## Ga2B4As3Sb3 (P3m1)
r2SCAN+rVV10 results
reciprocal of the direction-averaged inverse hole effective mass: 0.189 m_0

## MoWCoAl6 (P2)
PBEsol results
volume per atom: 14.4 Å3/atom

## PbBPO5 (P3121), +2.4% biaxial strain in the (10-10) plane, other dimensions held
HSE06 results
theoretical band gap Eg: 5.81 eV

## Cd2RhAl3 (R-3m), at 10 GPa
r2SCAN results
cell length a: 5.214 angstrom
unit cell dimension c: 11.97 angstrom
crystal density: 7.223 g/cm3
mean nearest-neighbor separation: 2.634 angstrom
⟨dNN⟩ (Cd site, 16-fold coordination): 3.027 angstrom

## InAl4N4As (I-4)
r2SCAN results
volume per atom: 13.3 Å3/atom

## Rb2Na2Cu2SbP (Pm)
r2SCAN results
volume per atom: 26.6 Å3/atom

## SrRhIrGe2 (strontium rhodium iridium germanide) (I-4m2), (110) in-plane biaxial strain of +1.5%, no out-of-plane cell relaxation
vdW-DF-cx results
density of states N(E) averaged over approximately EF ± 0.2 eV: 0.284 states/eV per atom
strain-induced change in total energy: 6.526 meV/atom
mean in-plane stress σ∥ (positive = tensile): 3.457 GPa

## Sn3Hg3Se5Te (P4mm)
HSE06 results
remark: doubtful: it includes the strain energy of another functional's geometry
formation enthalpy: -0.25 eV/atom

## intermetallic La2Pd2Cd (P4/mbm)
AM05 results
remark: doubtful
density of states N(E) averaged over approximately EF ± 0.2 eV: 0.744 states/eV per atom

## InGaAl3Sb5 (indium gallium aluminum antimonide) (Cm), +0.8% (001) biaxial strain
r2SCAN+rVV10 results
remark: doubtful
CBM effective mass: 0.07 m_0

## CrMoO6 (chromium molybdenum oxide) (P4/mmm), P = 2.5 GPa
PBEsol results
density of states N(E) averaged over approximately EF ± 0.2 eV: 0.479 states/eV per atom

## Fe4Ga3Ge (iron gallium germanide) (R3)
HSE06 results
theoretical band gap Eg: 0.00 eV

## Y4Hf3Zr3O18 (yttrium hafnium zirconium oxide) (Cm)
r2SCAN+rVV10 results
remark: doubtful
CBM effective mass: 0.92 m_0

## Ru5CoNi2 (I4/mmm)
PET-OMat-S (machine-learned potential) results
formation enthalpy: 0.19 eV/atom

## intermetallic Fe3Sn (P6_3/mmc), +1% (10-10) biaxial strain
HSEsol results
remark: doubtful
volume per atom: 14.3 Å3/atom
experiment: unstrained Fe3Sn (P63/mmc): volume 13.98 Å³/atom (diffraction)

## Sc4LiZnGa2 (P4/mmm)
vdW-DF results
remark: doubtful: it includes the strain energy of another functional's geometry
formation enthalpy: -0.43 eV/atom

## Cu2HgTiS4 (copper mercury titanium sulfide) (I-42m)
r2SCAN0 results
theoretical band gap Eg: 2.10 eV

## MgRhCo2C (magnesium rhodium cobalt carbide) (P4/mmm), +0.75% (001) biaxial strain
PBEsol results
magnetic moment per atom: 0.20 μB per atom

## Rh4LiGaGe2 (rhodium lithium gallium germanide) (P4/mmm)
PBEsol+DMFT results
maximum PM-phase persistent d-shell moment: 0.054 Bohr magnetons
largest instantaneous d-electron local moment: 1.158 Bohr magnetons
quasiparticle mass renormalisation: 1.090

## Sr2Pt2SiGe5 (Amm2)
MACE-MPA-0 (machine-learned potential) results
remark: without LO-TO splitting
highest phonon wavenumber at q = 0 (without LO–TO splitting): 290 cm-1

## AuIF6 (Immm)
vdW-DF3-opt2 results
formation enthalpy: -1.24 eV/atom

## V3B4 (vanadium boride) (Immm), -3% strain applied along the [001] axis
EV93 results
density of states N(E) averaged over approximately EF ± 0.2 eV: 0.404 states/eV per atom

## intermetallic Co4CuIn5 (P4/mmm)
HSE06 results
theoretical band gap Eg: 0.00 eV

## ordered NdIn0.5Ga0.5 (P4/mmm), in the La2InGa lattice
PBEsol results
mean nearest-neighbor separation: 3.252 angstrom
⟨dNN⟩ (Nd site, 14-fold coordination): 3.513 angstrom

## Zr2InN (P63/mmc), +1% uniaxial strain along [0001]
HSE06 results
theoretical band gap Eg: 0.00 eV

## Mg6Cd2Zn4Te3Se9 (Pm)
r2SCAN results
absorption edge at α = 10 μm⁻¹: 3.239 eV
589 nm reflectivity: 19.67 %
RI at 589 nm: 2.590
Im(ñ) at 589 nm: 0.092
RI at 193 nm: 2.217
Im(ñ) at 193 nm: 1.936

## dimorphite (As4S3), -1% (001) biaxial strain
mBEEF results
CBM effective mass: 1.28 m_0

## Ni4Ga3Ge (nickel gallium germanide) (R3)
optPBE-vdW results
density of states N(E) averaged over approximately EF ± 0.2 eV: 0.243 states/eV per atom

## intermetallic MnFePd2 (I4/mmm)
PBEsol+SOC results
remark: not the ground state
density of states N(E) averaged over approximately EF ± 0.2 eV: 1.093 states/eV per atom
largest atomic spin magnetic moment: 3.793 Bohr magnetons
maximum absolute m_orb over all atomic sites: 0.084 Bohr magnetons

## V4CrSi3 (vanadium chromium silicide) (I4/mcm), in the Mo4CrSi3 lattice
r2SCAN results
density of states N(E) averaged over approximately EF ± 0.4 eV: 0.837 states/eV per atom

## Na2FeRuSe6 (sodium iron ruthenium selenide) (R-3)
TM results
magnetic moment per atom: 0.25 μB per atom

## PtSi4 (Ccce), at 5 GPa
WC results
theoretical band gap Eg: 0.00 eV